Rb2KCu3Bi2 [R-3m] | SOGGA | average volume per atom: 30 Å³ per atom
In3Ga4P6As [Cm] | PET-MAD-S 1.6 (machine-learned potential) | average volume per atom: 23 Å³ per atom
AgCuHgGeS4 [Ama2] | PBEsol | average volume per atom: 21 Å³ per atom
hexagonal Co5Ru [P-62m] | PET-OMat-S (machine-learned potential) | average volume per atom: 11 Å³ per atom
HfIr [P4/mmm] | WC | average volume per atom: 17 Å³ per atom
tetragonal Ga3Zn [P4/mmm], +0.5% uniaxial deformation along [110] | PBEsol | average volume per atom: 17 Å³ per atom
rhombohedral ordered Mg0.25Cd0.75S0.5Se0.5 [R3m] | r2SCAN | average volume per atom: 21 Å³ per atom
Hf4IrNi3 [R-3m] | PBEsol | average volume per atom: 16 Å³ per atom
hexagonal Co6UGe6 [P6/mmm], +2.4% uniaxial deformation along [11-20] | PBEsol | average volume per atom: 13 Å³ per atom
tetragonal ZrAu3NaTe4 [P-42m] | PBEsol | average volume per atom: 30 Å³ per atom
monoclinic Se3S [C2], C2 configuration, 50% heteroatomic pairs | r2SCAN+D3(BJ) | average volume per atom: 28 Å³ per atom
tetragonal USbTe [P4/nmm] | r2SCAN | average volume per atom: 29 Å³ per atom; vs experimental value: volume 28.15 Å³/atom (diffraction)
PdPt3Si4 [P-1] | HSE06 | average volume per atom: 15 Å³ per atom
CoNiGe2Si2 [R3m], +2% biaxial strain in the (0001) plane | PBEsol | average volume per atom: 14 Å³ per atom
tetragonal WCo2Si3 [P-4m2], (001) in-plane biaxial strain of +1.6% | HSE06 | average volume per atom: 13 Å³ per atom
tetragonal FeScGe [I4/mmm], magnetic ordering: ferromagnetic | SOGGA11 | average volume per atom: 17 Å³ per atom